DFT results

Task: estimate the DFT-r2SCAN result for the (11-20) trigonal barium calcium bromide BaCa2Br6 surface in No. 162 (thickness t = 14.7 Å).
Answer: ionization potential (IP) 7.2 eV

Q: What does MEAM (force field) give for the (100) tetragonal Ti-Co compound Ti2Co surface in No. 140 (thickness t = 5.8 Å)?
A: The surface energy σ is 2.4 J m⁻².

Q: What does DFT-PBEsol give for monoclinic V-Pt-Ni compound V2PtNi8 in No. 12?
A: The electronic density of states near the Fermi level (within about 0.4 eV) is 1.169 states/eV per atom.

Q: What does DFT-PBEsol give for the (11-20) surface of CaPtAs in P-6m2 (8.4 Å film)?
A: The computed bandgap energy is 0.0 eV.
In experiments on bulk CaPtAs (I41md), the band gap is 0 eV (a metal, no gap).

Q: What does DFT-r2SCAN give for neutral antisite Se on the Ag sublattice in monoclinic silver zinc gallium selenide AgZnGaSe3 in No. 8 (36-site supercell, all Δμ = 0 relative to the elemental phases)?
A: The energy of formation is 1.9 eV.

Task: estimate the DFT-HSE06 result for Ta at the La position in tetragonal LaVO4 in No. 141 (1/6 substitution) (remark: doubtful).
Answer: computed width of the largest electronic gap close to EF 2.327 eV
In the lab, undoped LaVO4 (monoclinic monazite, P21/c) shows a band gap of 3.4 eV (powder, 300 K, diffuse reflectance).

Q: What does vdW-DF3-opt2 give for Y substituting for Sn in Ni3Sn in P63/mmc (1 in 6)?
A: The energy of substitution is -0.1 eV.

Q: What does DFT (LDA) give for the (111) fcc Co surface (thickness t = 10.0 Å)?
A: The electronic density of states near the Fermi level (within about 0.2 eV) is 1.143 states/eV per atom, the spin polarization P close to the Fermi level is -69.59 %, the max. atomic spin moment ms is 1.710 μ_B, the magnetocrystalline anisotropy per atom (positive favours an easy axis over an easy plane) is 0.051 meV/atom, the magnetocrystalline anisotropy constant times film thickness, K·t (positive for an easy axis) is 0.797 mJ/m² and the mL (most magnetic element) is 0.054 μ_B.

Q: What does DFT-HSE06 give for the (11-20) trigonal Co-Cu-Al compound CoCu2Al3 surface in No. 156 (thickness t = 6.8 Å)?
A: The computed bandgap energy is 0.0 eV.

Q: What does DFT-r2SCAN give for monoclinic Pt-Ag compound Pt2Ag3 in No. 10?
A: The electronic density of states near the Fermi level (within about 0.4 eV) is 0.438 states/eV per atom.

Task: estimate the vdW-DF3-opt2 result for the (001) surface of NbCoGe in Pnma (14.2 Å film).
Answer: electronic density of states near the Fermi level (within about 0.2 eV) 0.843 states/eV per atom

Q: What does DFT-HSE06 give for the (110) surface of NaAgC2 in P4/mmm (13.1 Å film)?
A: The surface energy σ is 0.2 J m⁻².

Q: What does rVV10 give for neutral antisite Bi on the Ti sublattice in orthorhombic Hf-Ti-Bi compound Hf3TiBi4 in No. 59 (32-site supercell, all Δμ = 0 relative to the elemental phases)?
A: The energy of formation is 1.3 eV.

Task: estimate the DFT-r2SCAN result for monoclinic indium gallium aluminum nitride InGaAl2N4 in No. 6.
Answer: a 5.239 angstrom, b-axis length 3.213 angstrom and cell length c 11.22 angstrom

Task: estimate the DFT-HSE06 result for neutral antisite N on the C sublattice (site 1 of 2) in orthorhombic Zr5C4N in No. 71 (cell size N_atoms = 30).
Answer: electronic density of states near the Fermi level (within about 0.4 eV) 0.138 states/eV per atom

Q: What does r²SCAN+D3(BJ) give for the (11-20) hexagonal BaCdOS surface in No. 186 (thickness t = 8.3 Å) (remark: doubtful: it includes the strain energy of another functional's geometry)?
A: The surface energy σ is 0.7 J m⁻².

Task: estimate the N12-SX result for the (100) monoclinic indium gallium aluminum phosphide InGa2Al3P6 surface in No. 5 (thickness t = 17.6 Å).
Answer: ionization potential (IP) 6.0 eV

Task: estimate the DFT-HSE06 result for orthorhombic iridium boride IrB2 in No. 59 (remark: doubtful: it includes the strain energy of another functional's geometry).
Answer: formation energy per atom -0.1 eV atom⁻¹

Task: estimate the HSEsol result for the (10-10) hexagonal hafnium silicide Hf2Si surface in No. 189 (thickness t = 6.3 Å).
Answer: electronic density of states near the Fermi level (within about 0.2 eV) 0.918 states/eV per atom

Q: What does DFT-PBEsol give for the (10-10) rhombohedral Sc-Rh-Zn compound Sc3Rh4Zn surface in No. 166 (thickness t = 5.1 Å)?
A: The electron work function is 3.8 eV.

Q: What does LAK give for monoclinic cobalt nickel platinum boride Co2NiPtB4 in No. 8?
A: The electronic density of states near the Fermi level (within about 0.4 eV) is 0.398 states/eV per atom.

Task: estimate the DFT-PBEsol result for the (001) tetragonal zirconium iron silicide ZrFe4Si2 surface in No. 136 (thickness t = 9.2 Å).
Answer: surface energy σ 2.9 J m⁻²

Q: What does MGGAC give for tetragonal Sr-Au-Zn compound SrAuZn3 in No. 107?
A: The electronic density of states near the Fermi level (within about 0.4 eV) is 0.480 states/eV per atom.

Task: estimate the r²SCAN+SOC result for neutral antisite W on the Ta sublattice (site 1 of 3) in orthorhombic Ta-Nb-W-Ru compound Ta3NbW2Ru2 in No. 25 (32-site supercell, all Δμ = 0 relative to the elemental phases) (remark: doubtful: it includes the strain energy of another functional's geometry).
Answer: energy of formation 1.0 eV